Simulation summary

SCAN+rVV10 gives CoGaF6 (R-3) a magnetic moment of 0.50 μB per atom.
MACE-MPA-0 (machine-learned potential) gives ZnMgBa6S8 (R32) an elastic constant C44 of 19.43 GPa, a Poisson's ratio (Hill average) of 0.271, a longitudinal speed of sound in a polycrystal of 4.022 km/s, a transverse speed of sound in a polycrystal of 2.256 km/s and an elastic Debye temperature of 239.6 K.
r2SCAN meta-GGA gives GaAl2N2P (P21) a theoretical smallest direct gap of 3.302 eV.
HSE06 hybrid DFT gives low-pressure magnesium boronitride (biaxially strained by -3% in the (0001) plane) a theoretical smallest direct gap of 2.966 eV, an energy relative to the unstrained cell of 17.69 meV/atom and a mean in-plane stress, positive in tension of -8.010 GPa.
optB88-vdW+U gives FePdOTe (P4/nmm) (uniaxial strain ε = -1.5% along [110]) a magnetic moment of 1.03 μB per atom.
PET-OMat-S (machine-learned potential) predicts that CoRh3 (Pm-3m) has a lowest optical phonon at the zone centre (negative if imaginary) of 144.6 cm⁻¹.
MACE-MPA-0 (machine-learned potential) predicts that BiCd2Ag3O6 (C2/m) has a lowest optical phonon at the zone centre (negative if imaginary) of 33.18 cm⁻¹.
DFT (PBEsol) gives V3ZrN4 (I4/mmm) a formation energy of -1.24 eV per atom.
DFT (PBEsol) gives RhPt3Ca2 (R-3m) a density of states within about 0.2 eV of the Fermi level of 0.403 states/eV per atom, a shear modulus (Hill average) of 72.32 GPa, a Young's modulus (Hill average) of 187.2 GPa, an elastic constant C11 of 260.0 GPa, an elastic constant C12 of 103.2 GPa and an elastic constant C13 of 94.00 GPa.
DD-r2SCANH predicts that beta′-MoO3 (P21/c) has a theoretical smallest direct gap of 2.907 eV. Measurements on MoO3 (orthorhombic alpha-MoO3, Pnma) find a smallest direct gap of 3.2 eV (nanostructure, diffuse reflectance spectroscopy).
DFT (PBEsol) predicts that TiAg4Te4 (I-42m) (biaxially strained by -4.5% in the (110) plane) has a lowest optical phonon at the zone centre (negative if imaginary) of 20.50 cm⁻¹.
optB88-vdW predicts that sulfurous dichloride (SOCl2) (P21/m) (at a pressure of 4 GPa) (remark: doubtful: it relaxed to a cell whose proportions differ from the given one's by over 8%) has a theoretical smallest direct gap of 2.589 eV.
optPBE-vdW predicts that ZnGe (Cm) (remark: doubtful) has a mean Fermi velocity of 6.340 10⁵ m/s.
HSE06 hybrid DFT gives Sn2HgPbSe4 (Pmmm) a density of states within about 0.2 eV of the Fermi level of 0.076 states/eV per atom.
DFT (PBEsol) predicts that CuLa2AsS5 (Ima2) has a bulk modulus of 71 GPa.
r2SCAN meta-GGA gives BiLi2Rb4Sb (Amm2) (uniaxial strain ε = +1.5% along [001]) a lowest optical phonon at the zone centre (negative if imaginary) of 42.81 cm⁻¹.
HSE06+BSE predicts that 4H-carborundum (P63mc) (sheared by +3% between the [0001] and [1-100] axes) has a refractive index at 589 nm with excitons of 2.662. Experimentally, unstrained SiC (4H, P63mc) has a refractive index of 2.7.
DFT-LDA gives RbKBr2 (Fm-3m) a formation energy of -1.98 eV per atom.
r2SCAN+D3(BJ) gives LaHBrI (R3m) (at a pressure of 1.5 GPa) a lowest optical phonon at the zone centre (negative if imaginary) of 86.37 cm⁻¹.
r2SCAN meta-GGA gives Eu2Mg2SiGe (Pmc21) a lowest optical phonon at the zone centre (negative if imaginary) of 66.10 cm⁻¹.
HSE06 hybrid DFT gives WTa (P21/m) a theoretical band gap of 0.00 eV.
DFT (PBEsol) gives CrRbS2 (R3m) (biaxially strained by +2% in the (10-10) plane) a theoretical band gap of 1.03 eV.
r2SCAN meta-GGA predicts that Ga3BP4 (P-4m2) has a bulk modulus of 102 GPa.
r2SCAN meta-GGA gives rhombohedral aluminium carbide a lattice constant a of 3.337 Å, a lattice constant c of 24.95 Å, a density of 2.980 g/cm³ and a mean distance to the nearest neighbour of 1.963 Å. When it is measured, a = 3.338, c = 24.989 Å (X-ray diffraction) and the density is 2.95 g/cm³ (hexagonal, 298 K).